Simulation summary

| Formula | Symmetry | Case | Functional | Remark | Result | experiment |
|---|---|---|---|---|---|---|
| Co6Ni5 | C2/m | - | GGA-PBEsol | - | E_form 0.00 eV per atom | - |
| MgO | P63mc | - | SevenNet-l3i5 (machine-learned potential) | - | mean atomic volume 12.3 Å^3/atom | MgO (Fm-3m): volume = 9.34 Å³/atom (diffraction) |
| AlCY(110) slab | Cmcm | 16.2 Å film | HISS | doubtful: it includes the strain energy of another functional's geometry | specific surface energy 2.36 J/m^2 | - |
| ZnInGeAs3 | Cm | (010) surface, 8.2 Å film | r²SCAN+D3(BJ)-ATM | - | specific surface energy 0.70 J/m^2 | - |